Computed values

According to PET-OMat-S (machine-learned potential), NiSi4Zr in No. 166 has an elastic constant C44 of 75.47 GPa.

When ZrN (B1, Fm-3m) is measured, the Debye temperature is 515 K (calorimetric, computed per mole of metal atoms, not per mole of all atoms, low-temperature specific heat). When ZrN (Fm-3m) is measured, the Poisson's ratio is 0.25. According to PET-OMAD-S (machine-learned potential), ZrN (zirconium nitride) in No. 194 has an elastic constant C44 of 88.30 GPa, a Voigt-Reuss-Hill Poisson ratio ν_VRH of 0.283, a polycrystalline longitudinal sound velocity of 7.252 km s⁻¹, a shear sound speed (polycrystalline) of 3.990 km s⁻¹ and a Debye temperature from elastic constants of 574.3 K.

When HfN (Fm-3m) is measured, the C44 is 150 GPa (295 K, neutron scattering), the Poisson's ratio is 0.28 (sound velocity) and the Debye temperature is 421 K (B1, calorimetric, computed per mole of metal atoms, not per mole of all atoms, low-temperature specific heat). At the PBEsol level, rock-salt hafnium nitride shows an elastic constant C44 of 123.5 GPa, a Voigt-Reuss-Hill Poisson ratio ν_VRH of 0.257, a polycrystalline longitudinal sound velocity of 6.074 km s⁻¹, a shear sound speed (polycrystalline) of 3.475 km s⁻¹ and a Debye temperature from elastic constants of 512.0 K.

According to MACE-MPA-0+D3(BJ) (machine-learned potential), AgLaO6Ti2 in No. 123 has an elastic constant C44 of 71.62 GPa, a Voigt-Reuss-Hill Poisson ratio ν_VRH of 0.315, a polycrystalline longitudinal sound velocity of 7.149 km s⁻¹, a shear sound speed (polycrystalline) of 3.717 km s⁻¹ and a Debye temperature from elastic constants of 543.5 K.

At the PET-MAD-S 1.6 (machine-learned potential) level, Cd6S5Se in No. 156 shows an elastic constant C44 of 12.58 GPa, a Voigt-Reuss-Hill Poisson ratio ν_VRH of 0.384, a polycrystalline longitudinal sound velocity of 4.007 km s⁻¹, a shear sound speed (polycrystalline) of 1.742 km s⁻¹ and a Debye temperature from elastic constants of 198.0 K.

According to r2SCAN, Cu3Au-type Ni3Pt has an elastic constant C44 of 110.3 GPa, a highest spin magnetic moment among all atomic sites of 0.899 μB, a Voigt-Reuss-Hill Poisson ratio ν_VRH of 0.317, a polycrystalline longitudinal sound velocity of 5.188 km s⁻¹, a shear sound speed (polycrystalline) of 2.687 km s⁻¹ and a Debye temperature from elastic constants of 392.3 K.

At the PET-MAD-S 1.6 (machine-learned potential) level, InGaAlP3 in P3m1 shows an elastic constant C44 of 33.73 GPa.

According to PET-MAD-S 1.6 (machine-learned potential), CuIn2S2Sb in No. 119 has an elastic constant C44 of 27.86 GPa, a Voigt-Reuss-Hill Poisson ratio ν_VRH of 0.339, a polycrystalline longitudinal sound velocity of 4.023 km s⁻¹, a shear sound speed (polycrystalline) of 1.987 km s⁻¹ and a Debye temperature from elastic constants of 226.1 K.

Experiment gives TaC (Fm-3m) a C44 of 190 GPa (B1, single crystal, neutron data), a Poisson's ratio of 0.25 and a Debye temperature of 616 K (calorimetric, per gram-atom basis, average or preferred value, low-temperature heat capacity). According to PBEsol, rock-salt TaC in Fm-3m has an elastic constant C44 of 181.9 GPa, a Voigt-Reuss-Hill Poisson ratio ν_VRH of 0.229, a polycrystalline longitudinal sound velocity of 6.679 km s⁻¹, a shear sound speed (polycrystalline) of 3.960 km s⁻¹ and a Debye temperature from elastic constants of 587.7 K.

At the PET-OMAD-S (machine-learned potential) level, Mo4Nb in No. 166 shows an elastic constant C44 of 20.09 GPa.

At the LDA level, AlAs6GaIn4 in No. 156 (remark: doubtful) shows an elastic constant C44 of 27.11 GPa, a Voigt-Reuss-Hill Poisson ratio ν_VRH of 0.319, an empirically predicted hardness HV of 3.970 GPa, a polycrystalline longitudinal sound velocity of 4.274 km s⁻¹, a shear sound speed (polycrystalline) of 2.205 km s⁻¹ and a Debye temperature from elastic constants of 249.0 K.

According to MACE-MPA-0 (machine-learned potential), CoFePd in No. 164 has an elastic constant C44 of 58.12 GPa, a Voigt-Reuss-Hill Poisson ratio ν_VRH of 0.324, a polycrystalline longitudinal sound velocity of 5.170 km s⁻¹, a shear sound speed (polycrystalline) of 2.641 km s⁻¹ and a Debye temperature from elastic constants of 374.3 K.